Crystal  Symmetry  Case  Theory  Remark  Result  expt.
(110) zincblende SnGe surface  -  H-passivated thin film, t = 8.6 Å  PBE  -  conduction band minimum below the vacuum level 4.03 eV  -
(110) half-Heusler TiCoSb surface  -  film thickness 8.3 Å  PBE  -  ionisation energy 4.31 eV  -
monoclinic Sb₂S₃  No. 12  2D sheet, 2L  HSE06@PBE  -  ionisation energy 6.25 eV  -
(001) monoclinic ZrTiO₄ surface  No. 13  film thickness 10.2 Å  PBEsol  -  ionisation energy 6.15 eV  -
orthorhombic Rh₂CoNiTi₃Al  No. 38  -  LDA  -  N(E) within ~0.4 eV of E_F 1.093 states/eV per atom; electron spin polarization in an energy window around E_F 1.85 %  -
CdZn5S6  P3m1  -  SevenNet-0 (machine-learned potential)  -  bulk modulus B 66 GPa  -
orthorhombic Cd₂Zn₂Se₃S  No. 42  -  Stillinger-Weber (force field)  -  cell volume per atom 24.4 Å^3/atom  -
NbMo3Se8  Imm2  Bi substituting for Mo (site 2 of 2), 1 in 6  PBE+D3(BJ)  -  length of lattice vector a 3.411 Å; lattice constant b 25.24 Å; length of lattice vector c 5.865 Å; mean dopant–neighbour distance over the 6 closest atoms 2.778 Å; ΔV_atom/V_atom 5.746 %  -
AuInO2  R-3m  neutral Au interstitial, 28-atom cell  r2SCAN+rVV10  -  N(E) within ~0.4 eV of E_F 0.073 states/eV per atom  -
hexagonal Hf₂S  No. 194  neutral S-site vacancy, 24-atom supercell  PBEsol  -  mean radial displacement of the defect's first coordination shell (positive outward) -0.085 Å; largest displacement magnitude among host-lattice atoms 0.086 Å  -
hcp Ru  No. 194  -  PBE  -  cell volume per atom 13.7 Å^3/atom  volume 13.57 Å³/atom (diffraction)
(100) orthorhombic Al₃P₂As surface  No. 44  film thickness 5.9 Å  PBEsol  -  specific surface energy 0.98 J/m2  -
SnS2  Fd-3m  (001) surface, 7.8 Å film  PBEsol  -  average nearest-neighbour interatomic distance 2.512 Å; geometric slab thickness excluding atomic radii 5.642 Å; shortest interatomic contact 2.463 Å  -
(110) zincblende MgSe surface  No. 216  film thickness 10.5 Å  PBE+D3(BJ)  -  ionisation energy 6.16 eV  -
(0001) rh-In₂O₃ surface  -  film thickness 9.7 Å  LDA  -  specific surface energy 1.45 J/m2  -
orthorhombic Sr₃Sn₂O₇  No. 63  Sb-for-Sn substitution, 1 in every 4 substituted  r²SCAN  doubtful: two programs disagree under PBEsol  substitution energy E_sub 1.66 eV  -
FePtNi2  Pmmm  (110) surface, 8.4 Å film  r²SCAN  -  vacuum work function 5.11 eV  -
monoclinic Ru₂O₃  No. 15  -  PBE  -  bulk modulus B 248 GPa  -
(010) orthorhombic Ta₂WMo surface  No. 71  film thickness 9.2 Å  SevenNet-0 (machine-learned potential)  -  specific surface energy 2.50 J/m2  -
PbCl2-type ThS₂  -  -  r2SCAN+D3(BJ)  -  calculated E_g 1.20 eV  -
(010) orthorhombic Hf₂NiCu surface  No. 38  film thickness 4.8 Å  PBEsol  -  average nearest-neighbour interatomic distance 2.549 Å; geometric slab thickness excluding atomic radii 3.495 Å; shortest interatomic contact 2.489 Å  -
(010) orthorhombic TaW₂Mo surface  No. 35  film thickness 9.0 Å  PBEsol  -  average nearest-neighbour interatomic distance 2.702 Å; geometric slab thickness excluding atomic radii 6.906 Å; shortest interatomic contact 2.673 Å  -
orthorhombic TaNbAsP  No. 44  neutral Ta-site vacancy, 36-atom supercell, referenced to the pure elements  PBEsol  -  defect formation energy 4.19 eV  -
Sb₄SeTe₅  -  neutral Sb-site vacancy (next to 1 Se and 5 Te) in a sheet, 20-atom supercell  r2SCAN+D4  doubtful  vacuum work function 5.27 eV  -
cubic ZnSc₂N₂F₂  No. 216  -  PBE  -  arithmetic mean of the Voigt and Reuss shear moduli 37.17 GPa; VRH-averaged elastic modulus E 98.95 GPa; second-order elastic constant C11 130.3 GPa; second-order elastic constant C12 81.35 GPa; second-order elastic constant C44 49.16 GPa; ω_max(Γ) of the simulation cell 651.9 cm-1  -
tetragonal AgCuGa₂Se₄  No. 82  neutral Ga-site vacancy (site 2 of 2), 32-atom supercell  PBEsol  -  mean radial displacement of the defect's first coordination shell (positive outward) -0.148 Å; largest displacement magnitude among host-lattice atoms 0.156 Å  -
rhombohedral ScInO₃  No. 155  -  r²SCAN  -  cell volume per atom 12.3 Å^3/atom  -
(11-20) rhombohedral Mg₂Cd₃Te₅ surface  No. 160  film thickness 4.6 Å  PBEsol  -  specific surface energy 0.27 J/m2  -
tetragonal CoNi₂Al₃  No. 123  -  PBEsol  -  N(E) within ~0.2 eV of E_F 0.487 states/eV per atom  -
trigonal B₃N₂P  No. 156  neutral P-site vacancy, 24-atom supercell, referenced to the pure elements  optB86b-vdW  doubtful: it includes the strain energy of another functional's geometry  defect formation energy 2.16 eV  -
tetragonal CoAgAl₂  No. 123  Ge-for-Al substitution, -2.4% biaxial strain in the (001) plane (indexed on the ordered cell), 25% Ge doping  PBE  -  N(E) within ~0.4 eV of E_F 0.453 states/eV per atom; electron spin polarization in an energy window around E_F 0.81 %; cell spin magnetic moment 1.122 μB; largest on-site spin moment 0.546 μB  -
rhombohedral PbSiCS  No. 160  -  PET-MAD-S 1.6+D3(BJ) (machine-learned potential)  -  second-order elastic constant C11 91.62 GPa; second-order elastic constant C12 38.86 GPa; second-order elastic constant C13 4.78 GPa; second-order elastic constant C33 24.90 GPa; second-order elastic constant C44 -1.45 GPa  -